First-principles data

Ag2RaS4Si [I222], +1.2% shear strain between [010] and [001] by PBEsol -> hole mass (harmonic mean over directions) 0.417 m_e, energy relative to the unstrained cell 0.130 meV/atom, shear stress 0.138 GPa
Br5Cs2HfI [I4mm], -2% biaxial strain in the (110) plane by HSE06 -> strain normal to the (110) plane 1.744 %
MgZrRuRh [P-43m] by r2SCAN -> volume 16.1 Å³ per atom
CuFe4Ta5 [P4/mmm] by LDA (VWN) -> density of states within about 0.2 eV of the Fermi level 0.798 states/eV per atom, spin polarisation near the Fermi level 47.42 %, largest spin moment on one atom 0.983 μB
ScInS2 [R-3m] by PBEsol -> lowest optical phonon at the zone centre (negative if imaginary) 57.53 cm⁻¹
MnCoGe [Pnma], +2.25% shear strain between [100] and [001] by r2SCAN -> density of states within about 0.4 eV of the Fermi level 0.354 states/eV per atom, spin polarisation near the Fermi level -8.88 %, largest spin moment on one atom 3.445 μB; vs expt.: unstrained MnCoGe (Pnma): ordered moment = 3.54 μB (for Mn, 1.2 K, neutron powder diffraction)
InO8ScSe2 [P-3m1] by r2SCAN -> median energy of the optical transitions 7.843 eV
ordered Sn0.5Ge0.5S0.5Se0.5 [Pm], +2.25% shear strain between [100] and [001] by HSE06 -> computed band gap 0.66 eV
AlNiO3 [R3c], on the lattice of TiNiO3 by PBEsol -> bulk modulus 132 GPa
CuTlTe2 [I-42d], +2.25% shear strain between [100] and [001] by MACE-MPA-0 (machine-learned potential) -> energy relative to the unstrained cell 0.796 meV/atom, shear stress 0.351 GPa
MgAg2Sn [P4/mmm] by LDA -> bulk modulus 90 GPa
AuInS2 [P4_2/m], +1% biaxial strain in the (001) plane by r2SCAN (remark: doubtful: it relaxed to a cell whose proportions differ from the given one's by over 8%) -> electron effective mass 1.96 electron masses
AcFeH6Li [P3m1] by PET-OMat-S (machine-learned potential) -> lowest optical phonon at the zone centre (negative if imaginary) 98.51 cm⁻¹
CCaN2 [P6_3/mmc] by EV93 -> hole mass (harmonic mean over directions) 0.922 m_e
Sc2GeTe [P3m1], P3m1 order with 38% unlike pairs by MACE-MPA-0 (machine-learned potential) -> shear modulus (Hill average) 36.04 GPa, Young's modulus (Hill average) 90.33 GPa, highest zone-centre vibration of the computed cell 221.3 cm⁻¹, energy relative to the P63/mmc order 121.0 meV/atom, Poisson's ratio (Hill average) 0.253, longitudinal speed of sound in a polycrystal 4.645 km/s
10H-CSi [P3m1] by HSE06 -> computed band gap 2.94 eV; vs expt.: CSi (phase not stated): band gap = 2.86 eV (indirect)